First-principles data

At the DFT (PBEsol) level, Sc<sub>5</sub>InN<sub>6</sub> (space group P4/mmm) shows a B<sub>0</sub> of 206 GPa.
At the PET-MAD-S 1.6 (machine-learned potential) level, ordered NbW<sub>0.75</sub>Mo<sub>0.25</sub> (space group Pm) shows a B<sub>0</sub> of 164 GPa.
Experimentally, LaN (rocksalt (B1), Fm-3m) has a bulk modulus of 135 GPa (powder, 300 K, high-pressure XRD). At the DFT (PBE) level, LaN (space group Fm-3m) (on the lattice of InN) shows a B<sub>0</sub> of 352 GPa.
According to SevenNet-0 (machine-learned potential), Mn6AgZnN2 (space group P4/mmm) has a B<sub>0</sub> of 69 GPa.
Experiment gives NbC (Fm-3m) a bulk modulus of 320 GPa (298 K, isothermal). According to DFT (PBEsol), NbC (space group F-43m) has a B<sub>0</sub> of 219 GPa.
At the PET-OMat-S (machine-learned potential) level, VNi<sub>3</sub>GeSi<sub>3</sub> (space group Pm) shows a B<sub>0</sub> of 139 GPa.
When W (Im-3m) is measured, the bulk modulus is 312 GPa. According to GFN1-xTB (tight binding), fcc W (remark: doubtful: the cell is unstable against strain in DFT) has a B<sub>0</sub> of 287 GPa.
According to revPBE+D3(BJ), Ag<sub>2</sub>Cl (space group P-3m1) has a B<sub>0</sub> of 69 GPa.
According to DFT (PBE), YAlN<sub>2</sub> (space group P4/mmm) (under 3 GPa) has a B<sub>0</sub> of 186 GPa.
At the SevenNet-0 (machine-learned potential) level, ScYAlInO<sub>6</sub> (space group R3) shows a B<sub>0</sub> of 129 GPa.
At the PET-OMat-S (machine-learned potential) level, VNiSi (space group F-43m) shows a B<sub>0</sub> of 158 GPa.
At the DFT (PBEsol) level, K<sub>2</sub>AgInBr<sub>6</sub> (space group Fm-3m) shows a B<sub>0</sub> of 28 GPa.
According to DFT (PBEsol), CdGeNSb (space group P3m1) has a B<sub>0</sub> of 62 GPa.
In the lab, ZnO (zincite, P63mc) shows a bulk modulus of 139.4 GPa (polycrystal, 298 K, adiabatic, 99% dense, ultrasonic interferometry). According to PET-MAD-S 1.6 (machine-learned potential), zinc-blende ZnO has a B<sub>0</sub> of 147 GPa.
According to PET-MAD-S 1.6 (machine-learned potential), Nb2SeS (space group P-6m2) has a B<sub>0</sub> of 147 GPa.
At the PET-OMAD-S (machine-learned potential) level, Ga<sub>2</sub>NP (space group P3m1) shows a B<sub>0</sub> of 108 GPa.
At the PET-MAD-S 1.6 (machine-learned potential) level, ReMoO<sub>6</sub> (space group P2<sub>1</sub>/m) shows a B<sub>0</sub> of 177 GPa.
According to MACE-MPA-0 (machine-learned potential), Co<sub>3</sub>Au<sub>3</sub>Al<sub>2</sub> (space group Fmmm) has a B<sub>0</sub> of 150 GPa.
According to SevenNet-l3i5 (machine-learned potential), ordered PtPdGe<sub>0.5</sub>Si<sub>0.5</sub> (space group Pmmm) has a B<sub>0</sub> of 164 GPa.
At the PET-OMat-S (machine-learned potential) level, PdCoGeSi (space group Pmn2<sub>1</sub>) shows a B<sub>0</sub> of 154 GPa.
At the SevenNet-0 (machine-learned potential) level, MgAg<sub>2</sub>SiTe<sub>4</sub> (space group Ama2) (remark: doubtful: it relaxed to a cell whose proportions differ from the given one's by over 8%) shows a B<sub>0</sub> of 38 GPa.
According to RPBE, zinc-blende Si<sub>0.5</sub>Ge<sub>0.5</sub> (space group F-43m) has a B<sub>0</sub> of 70 GPa.
At the EAM (force field) level, Cu<sub>3</sub>Au<sub>5</sub> (space group I4/mmm) shows a B<sub>0</sub> of 213 GPa.
According to MACE-MPA-0 (machine-learned potential), ordered PdGe<sub>0.25</sub>Si<sub>0.75</sub> (space group Pm) has a B<sub>0</sub> of 134 GPa.
According to PET-OMat-S (machine-learned potential), Ta<sub>2</sub>CrMoP<sub>4</sub> (space group P3m1) has a B<sub>0</sub> of 194 GPa.
According to PET-OMat-S (machine-learned potential), ordered Zn<sub>0.5</sub>Hg<sub>0.5</sub>Se<sub>0.5</sub>Te<sub>0.5</sub> (space group R3m) has a B<sub>0</sub> of 41 GPa.
At the GFN1-xTB (tight binding) level, Pb<sub>3</sub>ZnSe<sub>4</sub> (space group R-3m) shows a B<sub>0</sub> of 76 GPa.
According to PET-MAD-S 1.6 (machine-learned potential), VSiC<sub>2</sub> (space group P3m1) has a B<sub>0</sub> of 213 GPa.
According to rigid-ion Morse (force field), TiSiO<sub>4</sub> (space group P-42<sub>1</sub>m) has a B<sub>0</sub> of 259 GPa.
According to EAM (force field), CoNiCu (space group Imm2) has a B<sub>0</sub> of 162 GPa.
According to MACE-MPA-0 (machine-learned potential), Ti<sub>2</sub>PdPtSi<sub>4</sub> (space group Pm) (remark: doubtful: it relaxed to a cell whose proportions differ from the given one's by over 8%) has a B<sub>0</sub> of 109 GPa.
At the MACE-MPA-0 (machine-learned potential) level, BaSr2Ru3O9 (space group P4/mmm) shows a B<sub>0</sub> of 167 GPa.